DFT results

With r²SCAN+D3(BJ), we obtain for rhombohedral C<sub>5</sub>N<sub>4</sub> in #161 (+4.5% [1-100]/[11-20] shear strain) a calculated lowest direct bandgap of 6.097 eV. With DSH, we obtain for monoclinic MgSn<sub>2</sub>O<sub>3</sub> in #12 a calculated lowest direct bandgap of 3.181 eV. Calculations on monoclinic Na<sub>4</sub>Y<sub>2</sub>ScInS<sub>8</sub> in #12 (biaxially strained by +2% in the (100) plane) with DFT (LDA) yield a calculated lowest direct bandgap of 0.921 eV. Experimentally, In2O3 (Ia-3) has a band gap of 2.6 eV. Calculations on monoclinic indium oxide (In<sub>2</sub>O<sub>3</sub>) in #12 with MS2 yield a calculated lowest direct bandgap of 0.890 eV. Calculations on tetragonal cadmium tin nitride (CdSnN<sub>2</sub>) in #122 with DFT-HSE06 yield a calculated lowest direct bandgap of 0.580 eV. When unstrained CuBS2 (I-42d) is measured, the band gap is 3.61 eV (powder, UV-Vis diffuse reflectance). With vdW-DF-cx, we obtain for chalcopyrite CuBS<sub>2</sub> (under biaxial strain of +1.6% in the (100) plane, other dimensions fixed) a calculated lowest direct bandgap of 1.821 eV. Calculations on trigonal B<sub>2</sub>PSb in #156 with HSE12s yield a calculated lowest direct bandgap of 1.227 eV. Calculations on LaFCl2 in P63/mmc (-1.6% biaxial strain in the (0001) plane) with HSE12s yield a calculated lowest direct bandgap of 6.160 eV. With GW (G0W0 from r²SCAN), we obtain for cubic MgZnCo<sub>4</sub>S<sub>8</sub> in #216 (biaxially strained by -2% in the (111) plane) a calculated lowest direct bandgap of 1.484 eV. When TaNO (P21/c) at ambient pressure is measured, the smallest direct gap is 2.67 eV (powder, optical). With DFT (LDA), we obtain for β-TaNO in P21/c (at 10 GPa) a calculated lowest direct bandgap of 2.006 eV. With DFT-PBEsol, we obtain for Ag4Zn2Si2SeSTe6 in P1 a calculated lowest direct bandgap of 0.206 eV. With DFT-HSE06, we obtain for PtTl2F6 in P-3m1 (+3% uniaxial strain along [1-100], other dimensions held) a calculated lowest direct bandgap of 4.003 eV and a median optical excitation energy of 8.604 eV. With rev-vdW-DF2, we obtain for monoclinic SrBi<sub>2</sub>O<sub>4</sub> in #12 a calculated lowest direct bandgap of 2.597 eV. Experiment gives PbO (P4/nmm) a smallest direct gap of 2.84 eV (300 K, optical absorption). With r²SCAN+rVV10, we obtain for alpha-lead(II) oxide in #129 a calculated lowest direct bandgap of 2.665 eV. Calculations on triclinic AlPS<sub>2</sub>Se<sub>2</sub> in #1 with evGW0@r²SCAN yield a calculated lowest direct bandgap of 3.640 eV. Calculations on C7H8P4Te in P21 with HSE06+D3(BJ) yield a calculated lowest direct bandgap of 1.095 eV and a harmonic mean of the directional hole effective masses of 0.688 m_e. Experiment gives unstrained CdSiO3 (P21/c) a band gap of 5.1 eV (powder, 10 K, synchrotron UV-VUV luminescence excitation edge). Calculations on rhombohedral cadmium metasilicate (CdSiO<sub>3</sub>) in #148 (fixed ZnSiO<sub>3</sub> cell) with DFT-HSE06 yield a calculated lowest direct bandgap of 5.645 eV. Experimentally, N2 (Pa-3) has an optical gap of 8.5 eV (film, 6 K, VUV absorption). With DD-RSH-CAM, we obtain for monoclinic nitrogen (N) in #12 (P = 2 GPa) a calculated lowest direct bandgap of 14.34 eV. Calculations on monoclinic Zr<sub>2</sub>Hf<sub>2</sub>S<sub>7</sub>Se in #8 with SG4 yield a calculated lowest direct bandgap of 0.210 eV. With DFT-HSE06, we obtain for monoclinic cobalt phosphoselenide (CoPSe) in #14 (biaxially strained by +2.4% in the (100) plane) a calculated lowest direct bandgap of 1.448 eV and an average in-plane stress (tensile positive) of 7.767 GPa. Calculations on tetragonal Ge<sub>4</sub>SnO<sub>5</sub> in #79 with vdW-DF-cx yield a calculated lowest direct bandgap of 0.853 eV. Calculations on cubic LiVRuSi in #216 (fixed LiTaRuSi cell) with DFT-HSE06 yield a calculated lowest direct bandgap of 1.447 eV. Calculations on monoclinic K<sub>4</sub>CuAgSbBi in #8 (+1.5% uniaxial deformation along [001], cell otherwise fixed) with GLLB-SC yield a calculated lowest direct bandgap of 2.545 eV. Calculations on orthorhombic CH<sub>4</sub>N<sub>2</sub>O in #18 (P = 0.5 GPa) with r²SCAN+D3(BJ) yield a calculated lowest direct bandgap of 6.099 eV. With DD-PBE0, we obtain for triclinic C<sub>16</sub>H<sub>8</sub>N<sub>2</sub> in #2 (P = 4 GPa) a calculated lowest direct bandgap of 2.522 eV. Calculations on HgInN3O6 in R3 with DFT-PBEsol yield a calculated lowest direct bandgap of 1.461 eV. Calculations on orthorhombic AlBN<sub>2</sub> in #25 with rev-vdW-DF2 yield a calculated lowest direct bandgap of 2.791 eV. Calculations on hexagonal magnesium indium sulfide (MgIn<sub>2</sub>S<sub>4</sub>) in #186 (-0.5% [1-100] uniaxial strain) with HSE06@PBE yield a calculated lowest direct bandgap of 1.578 eV. With DFT-HSE06, we obtain for monoclinic Al<sub>5</sub>Sb<sub>3</sub>As<sub>2</sub> in #5 a calculated lowest direct bandgap of 2.175 eV and a harmonic mean of the directional hole effective masses of 0.270 m_e. With DFT (LDA), we obtain for monoclinic Y<sub>6</sub>ScGaN<sub>8</sub> in #10 (biaxially strained by -1.5% in the (001) plane) a calculated lowest direct bandgap of 0.209 eV. With DFT-r2SCAN, we obtain for Sr3PbO4 in Pm-3m a calculated lowest direct bandgap of 1.867 eV. Calculations on C14N2H6SeS in P1 (at 6 GPa) with r²SCAN+rVV10 yield a calculated lowest direct bandgap of 1.612 eV.